TbNiSb (F-43m): calculated and measured properties

### Volume
| source | value | notes |
|---|---|---|
| PET-OMat-S (machine-learned potential) | 21.52 Å³/atom | calculated |
| DFT (LDA) | 20.04 Å³/atom | calculated |
| lab | 21.11 Å³/atom | diffraction |

### Lattice constant a
| source | value | notes |
|---|---|---|
| DFT (LDA) | 6.218 Å | calculated |
| lab | 6.327 Å | diffraction |
| lab | 6.304 Å | powder |